Simulation summary

r2SCAN+D4 run on tistarite (Ti2O3) finished: lattice constant a = 5.084 Å, lattice constant c = 13.724 Å [measured: a = 5.148, c = 13.636 Å (298 K)]
r2SCANh run on Sb2O3 [Fd-3m] finished: computed least direct gap = 4.52 eV [measured: Sb2O3 (orthorhombic, Pccn): optical gap 3.3 eV]
PBE+D3 run on WCeO4Cl [Pc] finished: volume = 15.6 Å³ per atom [measured: volume 15.78 Å³/atom (298 K, diffraction)]
G₀W₀@PBE run on defect chalcopyrite In2HgTe4 [I-4], r2SCAN+rVV10 optimized structure finished: computed band gap = 1.23 eV [measured: band gap 0.86 eV (defect chalcopyrite (uncertain), 298 K)]
DFT (PBE) run on monoclinic Mo3Al2O12 finished: computed least direct gap = 3.77 eV
DFT-LDA run on B1 CaSe finished: highest phonon at Γ with LO-TO splitting = 268 cm⁻¹, LO phonon at Γ = 268 cm⁻¹ [measured: zone-centre LO phonon 220 cm⁻¹]
vdW-DF2 run on Gd2Ba3P4S16 [Pbcn] finished: energy of formation = -1.28 eV per atom
r2SCAN+rVV10 run on HgCs2Se2 [Pbam] finished: energy of formation = -1.05 eV per atom